Q: What does PET-OMAD-S (machine-learned potential) give for SnPbBa₂O₆ in I4/m (6 GPa)?
A: The mean atomic volume is 14.3 Å3/atom.

Task: estimate the PET-OMAD-S (machine-learned potential) result for Sn₃Mg₅K₂ in I4/mmm.
Answer: heat of formation -0.24 eV/atom

Q: What does GGA-PBE give for ordered Ga₀.₅Al₀.₅N in R3m ((0001)-plane biaxial strain: +3%) (remark: without LO-TO splitting)?
A: The highest Γ-point phonon frequency is 675 1/cm.

Task: estimate the PBE0@PBE result for a sheet of GaS.
Answer: CBM depth below vacuum 3.20 eV

Q: What does PET-MAD-S 1.6 (machine-learned potential) give for InCuS₂ in Pmn2₁?
A: The heat of formation is -0.59 eV/atom.
In experiments on InCuS2 (I-42d), the formation enthalpy is -221.7 kJ/mol.

Q: What does GGA-PBE give for L10 PtZn in P4/mmm?
A: The incompressibility is 176 GPa.

Q: What does PET-OMAD-S (machine-learned potential) give for NbTiGe₄ in F222 (20 GPa)?
A: The mean atomic volume is 13.9 Å3/atom.

Task: estimate the MACE-MPA-0 (machine-learned potential) result for GeC5Si2 in Cm (-1% uniaxial strain along [100]).
Answer: strain energy Es 1.386 meV per atom and uniaxial stress (tension positive) -4.637 GPa